Within WC, tetragonal BaCaO2 in #123 is found to have a computed band gap of 2.1 eV.
Ga5AlN6 in Cm was studied in PET-OMAD-S+D3(BJ) (machine-learned potential) (remark: without LO-TO splitting), where its maximum zone-center phonon frequency (no LO-TO splitting) equals 727 cm-1.
trigonal HfSiC2 in #156 (+3% biaxial strain in the (0001) plane, other dimensions held) was studied in WC (remark: doubtful), where its hole eff. mass (directional harmonic avg.) equals 1.899 mₑ.
Within MACE-MPA-0 (machine-learned potential), rhombohedral Hf5CP4 in #166 is found to have an isotropic shear modulus μ (Hill approximation) of 82.05 GPa, a modulus of elasticity (Hill average) of 205.8 GPa, a C11 of 260.1 GPa, a C12 of 77.10 GPa, a C13 of 99.70 GPa and a C33 of 190.4 GPa.
Cu3Au3Sn2 in P-6m2 was studied in MACE-MPA-0 (machine-learned potential), where its ΔEf equals 0.0 eV atom⁻¹.
trigonal GaAl2PAs2 in #156 (-0.75% uniaxial strain along [0001]) was studied in DFT (PBE), where its atomic volume equals 23 Å³/atom.
Within HSE06@PBE, a free-standing 2D crystal of BN is found to have a computed band gap of 5.7 eV.
monoclinic SiGe in #6 was studied in LAK, where its computed band gap equals 0.9 eV. When Si0.5Ge0.5 (alloy, amorphous) is measured, the optical gap is 1.43 eV (film, hydrogenated a-Si,Ge:H, about 50 at.% Ge, magnetron sputtered, Tauc plot).
trigonal GeC in #156 (-4.5% biaxial strain in the (0001) plane, other dimensions held) was studied in PBEsol0, where its computed band gap equals 3.4 eV.
orthorhombic perovskite KNbO3 was studied in DFT (PBEsol), where its computed band gap equals 1.9 eV.
Sr2Ca2As2O in Cmm2 (+2% biaxial strain in the (100) plane) was studied in r2SCAN meta-GGA, where its lattice parameter along the a axis equals 6.566 angstrom, its length of lattice vector b equals 16.23 angstrom, its c lattice constant equals 6.815 angstrom, its volumetric mass density equals 3.854 g/cm³, its average distance from each atom to its closest neighbor equals 2.690 angstrom and its shortest Sr–X distance (X in the first shell) equals 2.433 angstrom.
rhombohedral Co3NiSi4 in #146 (at 1.5 GPa) was studied in DFT (PBEsol), where its density of states N(E) averaged over approximately EF ± 0.2 eV equals 0.386 states/eV per atom.
tetragonal Cs2LiLaCl6 in #123 (P4/mmm order with 67% unlike pairs) was studied in DFT (PBE), where its atomic volume equals 33 Å³/atom.
trigonal In2GaTe4 in #156 was studied in DFT-LDA, where its atomic volume equals 32 Å³/atom.
orthorhombic NbSb2O6 in #61 was studied in DFT (PBEsol), where its volumetric mass density equals 5.860 g/cm³, its average distance from each atom to its closest neighbor equals 2.012 angstrom, its lattice parameter along the a axis equals 5.182 angstrom, its length of lattice vector b equals 5.466 angstrom, its c lattice constant equals 17.31 angstrom and its average of the 7 shortest interatomic distances from the Sb site equals 2.395 angstrom.
orthorhombic Pb3Zr2HfO9 in #38 was studied in LAK, where its hole eff. mass (directional harmonic avg.) equals 0.645 mₑ.
Within SCAN, GaAlO3 in Cm is found to have a computed minimum direct energy gap of 4.003 eV. When GaAlO3 (alloy, R-3c) is measured, the band gap is 6.45 eV (film, XPS energy-loss onset).
Within PET-OMat-S (machine-learned potential), antiperovskite Sc3BPb is found to have a ΔEf of -0.5 eV atom⁻¹.
monoclinic CuInBr4 in #12 (at 0.5 GPa) was studied in PBE+D3(BJ), where its lattice parameter along the a axis equals 12.42 angstrom, its length of lattice vector b equals 3.873 angstrom, its c lattice constant equals 6.629 angstrom, its volumetric mass density equals 5.272 g/cm³, its average distance from each atom to its closest neighbor equals 2.658 angstrom and its shortest In–X distance (X in the first shell) equals 2.641 angstrom.
zinc-blende ZnTe was studied in GW (G0W0@PBEsol), where its computed minimum direct energy gap equals 1.916 eV. Experiment gives it a band gap of 2.25 eV (sphalerite, at Γ).
rhombohedral SnPbSSe in #160 was studied in r2SCAN meta-GGA, where its computed band gap equals 0.3 eV.
Within DFT (PBEsol), monoclinic Pd3PtGe2Si2 in #6 (+1% uniaxial strain along [100]) is found to have a lattice parameter along the a axis of 5.732 angstrom, a length of lattice vector b of 3.517 angstrom, a c lattice constant of 6.090 angstrom, a volumetric mass density of 9.684 g/cm³, an average distance from each atom to its closest neighbor of 2.460 angstrom and a shortest Ge–X distance (X in the first shell) of 2.484 angstrom.
cubic HfZr3C4 in #221 (-2% uniaxial strain along [111]) was studied in r2SCAN meta-GGA, where its density of states N(E) averaged over approximately EF ± 0.2 eV equals 0.106 states/eV per atom, its E_strain equals 6.726 meV per atom and its uniaxial stress (tension positive) equals -8.288 GPa.
trigonal MnPtTe2 in #164 (+0.75% uniaxial strain along [11-20]) was studied in MACE-MPA-0 (machine-learned potential), where its E_strain equals -0.129 meV per atom and its uniaxial stress (tension positive) equals -0.125 GPa.
orthorhombic TaNbO5 in #31 (-3% biaxial strain in the (001) plane) was studied in DFT (PBEsol), where its computed band gap equals 1.7 eV.
orthorhombic HfGeO4 in #65 was studied in WC, where its minimum optical phonon frequency ω_min at the Γ point (imaginary modes negative) equals 114.3 cm-1.
Within PET-OMat-S (machine-learned potential), tetragonal Be12Ni in #139 (remark: without LO-TO splitting) is found to have a maximum zone-center phonon frequency (no LO-TO splitting) of 885 cm-1.
Within HSE06@PBE, monoclinic Ga4Te2SeS in #6 is found to have a computed minimum direct energy gap of 1.179 eV.
LiSbS2 in R-3m (-1% uniaxial strain along [11-20]) was studied in PBEsol+D3, where its atomic volume equals 20 Å³/atom.
A free-standing 2D crystal of BP was studied in PBEsol+D3(BJ), where its minimum optical phonon frequency ω_min at the Γ point (imaginary modes negative) equals 298.4 cm-1.
Within DFT (PBE), BaPbSn2O6 in P4/mmm (-1.6% biaxial strain in the (001) plane) is found to have an electron effective mass m* of 0.22 mₑ.
HfTeF2 in P4/mmm was studied in DFT (PBEsol), where its isotropic shear modulus μ (Hill approximation) equals 41.06 GPa, its modulus of elasticity (Hill average) equals 106.7 GPa, its C11 equals 231.0 GPa, its C12 equals 11.07 GPa, its C13 equals 12.43 GPa and its C33 equals 264.8 GPa.